Computed values

CuMnP (P4/nmm), -1.2% uniaxial strain along [100] by PBE -> unit cell dimension c 6.184 Å, crystallographic density D_x 6.655 g cm⁻³, ⟨d_NN⟩ 2.307 Å, shortest center-to-vertex distance in the Mn coordination polyhedron 2.246 Å, longest Mn–neighbour distance in the first coordination sphere 2.246 Å, average lateral strain 0.296 %
Ba2HfS4 (I4/mmm), +0.75% biaxial strain in the (100) plane by PBE -> unit cell dimension c 15.90 Å, crystallographic density D_x 4.907 g cm⁻³, ⟨d_NN⟩ 2.690 Å, longest Ba–neighbour distance in the first coordination sphere 3.532 Å, strain along the (100) plane normal -0.327 %; vs measured: unstrained Ba2HfS4 (I4/mmm): a = 4.834, c = 15.842 Å (powder X-ray diffraction)
trigonal Se (P3221) by r2SCAN+D3(BJ) -> unit cell dimension c 5.021 Å, crystallographic density D_x 4.856 g cm⁻³, ⟨d_NN⟩ 2.384 Å, shortest distance between selenium and a neighbouring atom 2.384 Å; vs measured: a = 4.368, c = 4.958 Å (trigonal chain structure, x-ray diffraction), density = 4.79 g/cm³ (α, blue, hexagonal, 293 K)
Al3 Ru3 Ti2 (#115), biaxially strained by -0.8% in the (100) plane by PBE -> unit cell dimension c 8.090 Å, crystallographic density D_x 6.839 g cm⁻³, ⟨d_NN⟩ 2.659 Å, shortest center-to-vertex distance in the Ti coordination polyhedron 2.630 Å, longest Ti–neighbour distance in the first coordination sphere 2.930 Å, strain along the (100) plane normal 1.179 %